MnO, (110)-oriented slab, roughly 9 Å in thickness, outermost Mn sites occupied by Fe | PBE | net moment: 2.10 μB per atom
CdHgZn3S5 [R3m], (11-20) surface, 3.9 Å film | PBEsol | surface energy: 0.30 J/m²
Ga2CS(11-20) slab [R3m], 3.5 Å thick film | PET-MAD-S 1.6 (machine-learned potential) | surface energy: 0.85 J/m²
NbMo(100) slab [Cmmm], 12.9 Å thick film | PBE (remark: doubtful) | density of states within about 0.2 eV of the Fermi level: 1.000 states/eV per atom
CaGa2 [P63/mmc], (10-10) surface, 3.9 Å film | LDA | surface energy: 1.30 J/m²
Fe2CoPt [Immm] | PBE | net moment: 1.95 μB per atom
Mo2N [R-3m] | rVV10 | theoretical band gap: 0.00 eV [experiment: Mo2N (phase not stated): band gap = 0 eV (a metal, no gap)]
YScNb2O8 [P2] | PBEsol | theoretical band gap: 3.34 eV
BiTaO4(110) slab [I41/amd], 10.6 Å thick film | revPBE | theoretical smallest direct gap: 3.000 eV [experiment: bulk BiTaO4 (P-1): band gap = 3.06 eV (powder, UV-vis diffuse reflectance)]
SnGe5Si2 [P3m1], neutral germanium vacancy (site 4 of 5), supercell size: 32 atoms | PBEsol | density of states within about 0.4 eV of the Fermi level: 0.210 states/eV per atom
brucite MgH2O2 [P-3m1], sheet, 1 layer | optB86b-vdW | electron affinity: 1.68 eV
TiIrSi2 [Pmc21], (010) surface, 4.6 Å film | r2SCAN | work function: 4.89 eV
Al4PAs2Sb(010) slab [Cm], 4.1 Å thick film | HSE06 | theoretical band gap: 2.52 eV
CeLaTe6 [Amm2], sheet, 1 layer | PBE+D3(BJ) | net moment: 0.05 μB per atom
WAl5 [P6322], substitutional indium on the aluminum site (site 2 of 3), 1 of 30 replaced | PET-OMat-S (machine-learned potential) | substitution energy: 1.36 eV
Hf2ZrSi3N8 [P1], neutral nitrogen vacancy (site 1 of 8), 28-atom cell, μ_i = μ_i(pure element) | r2SCAN (remark: doubtful: it includes the strain energy of another functional's geometry) | defect formation energy: 3.99 eV
Ga7AsP3Sb3 [R3] | HSEsol | theoretical band gap: 1.19 eV
CdMgZn2S2Se2 [P2] | PBEsol | energy of formation: -0.82 eV per atom
chalcopyrite CuGaSe2, neutral gallium vacancy, supercell size: 32 atoms | PBEsol | mean outward shift of the defect site's first shell of neighbours: -0.163 Å | largest shift of a host atom: 0.167 Å
Ga2TeSe [P3m1], ultrathin sheet, number of layers: 2 | r2SCAN (remark: doubtful) | ionization potential: 5.04 eV
Ti2InC MAX phase, substitutional cadmium on the indium site, 1 of 8 replaced | r2SCAN | lattice constant a: 3.126 Å | lattice constant c: 14.19 Å | mean distance from the doped site to its 12 nearest neighbours: 3.080 Å | change in volume per atom: -0.017 %
NbSiC2 [P3m1], substitutional yttrium on the niobium site (site 2 of 3), 1 of 9 replaced | PBEsol | lattice constant a: 3.232 Å | lattice constant c: 16.35 Å | mean distance from the doped site to its 4 nearest neighbours: 2.370 Å | change in volume per atom: 1.550 %
rocksalt AlN, substitutional carbon on the nitrogen site, 3.7% C-doped | HSE06 | theoretical widest gap near the Fermi level: 5.079 eV | theoretical gap between filled and empty levels: 0.000 eV | net spin moment of the cell: 1 μB | largest spin moment on one atom: 0.243 μB [experiment: undoped AlN (phase not stated): band gap = 6.2 eV (extrapolated to 0 K, Varshni fit)]
RhCuAl2(110) slab [P4/mmm], 8.4 Å thick film | PBEsol | work function: 4.76 eV